hexagonal Li3P (P63/mmc, No. 194) by HSE06 → theoretical bandgap 1.30 eV
InOCl (Pmmn) by HSE06 with spin-orbit coupling → theoretical bandgap 3.83 eV
Ta3NbC4 (R-3m) by r2SCAN → theoretical bandgap 0.00 eV
CaNbO3(OH) (P21, No. 4) by HSE06 → theoretical bandgap 4.60 eV
BaCaTe2S6 (R3, No. 146) by r2SCAN → theoretical bandgap 1.85 eV
chalcopyrite CdSiAs2 by GW (G₀W₀@r2SCAN) → theoretical bandgap 1.49 eV [expt.: band gap 1.55 eV (chalcopyrite)]
rhombohedral LaWN3 by HSE06 → theoretical bandgap 2.02 eV [expt.: band gap 1.2 eV (powder)]
TaOF3 (Imm2, No. 44) by HSE06 → theoretical bandgap 4.98 eV
Si3P2 (C2/m, No. 12) by DD-r2SCANH → theoretical bandgap 0.64 eV
PbInNbS2 (Amm2, No. 38) by PBEsol → theoretical bandgap 0.00 eV
Ag2HgSnTe4 (I-4, No. 82) by HSE06 → theoretical bandgap 0.50 eV
cubic perovskite KTaO3 by DD-r2SCANH with spin-orbit coupling → theoretical bandgap 4.13 eV [expt.: band gap 3.5 eV (n-type)]